DFT results

With DFT-LDA, we obtain for NiGaP (nickel gallium phosphide) (F-43m) (on the lattice of NiAlP) a lowest optical phonon at the zone centre (negative if imaginary) of 246.0 cm⁻¹. As measured, unstrained GaS (layered hexagonal, P63/mmc) has a highest zone-centre phonon of 359 cm⁻¹ (Raman spectroscopy). With SevenNet-0+D3(BJ) (machine-learned potential), we obtain for 2H-GaS (+3% uniaxial strain along [11-20], other dimensions held) (remark: without LO-TO splitting) a highest zone-center phonon frequency of 322 cm-1. With r2SCAN meta-GGA, we obtain for the Pd-Rh-In compound PdRhIn2 (P4/mmm) a volume of 17 Å³/atom. With HSE06 hybrid DFT, we obtain for RbSnH (rubidium tin hydride) (P21/m) (on the lattice of KSnH) a mean distance to the nearest neighbour of 2.116 Å and a mean distance from the Rb site to its 3 nearest neighbours of 2.787 Å. With SevenNet-0 (machine-learned potential), we obtain for TiAlC2 (titanium aluminum carbide) (P4/mmm) an elastic constant C44 of 115.6 GPa, a Poisson's ratio (Hill average) of 0.301, a longitudinal speed of sound in a polycrystal of 10.37 km/s, a transverse speed of sound in a polycrystal of 5.527 km/s and an elastic Debye temperature of 853.1 K. Calculations on TiPt2 (I4/mmm) (on the lattice of HfPt2) with r²SCAN+D3(BJ)+SOC yield a calculated band gap of 0.0 eV. With r2SCAN meta-GGA, we obtain for GaAl3N4 (C2/m) (-1% biaxial strain in the (001) plane) a longest distance from N to its first shell of neighbours of 2.084 Å and a strain normal to the (001) plane of 0.615 %. With MACE-MPA-0 (machine-learned potential), we obtain for the Pd-In-Sn-Bi compound Pd3InSnBi (R3) a shear modulus (Hill average) of 8.53 GPa, a Young's modulus (Hill average) of 24.58 GPa, an elastic constant C11 of 72.50 GPa, an elastic constant C12 of 65.23 GPa, an elastic constant C13 of 82.30 GPa and an elastic constant C33 of 111.0 GPa. Calculations on ordered Al0.25Ga0.75P0.5As0.5 (P3m1) (at 4 GPa) with r2SCAN meta-GGA yield a volume of 21 Å³/atom. Calculations on Zr3Ru3Ir3Al2In (Imm2) with HSE06 hybrid DFT yield a formation energy of -1.0 eV/atom. With PBEsol+D3(BJ)+U, we obtain for ordered Mg0.5Cd0.25Zn0.25Se (I-42m) a volume of 25 Å³/atom. Calculations on TlIn4I4Br (Immm) with DFT (PBEsol) yield a density of 5.393 g/cm³, a mean distance to the nearest neighbour of 3.345 Å, a lattice constant a of 4.791 Å, a lattice constant b of 6.760 Å, a lattice constant c of 23.79 Å and a mean distance from I to its 6 nearest neighbours of 3.402 Å.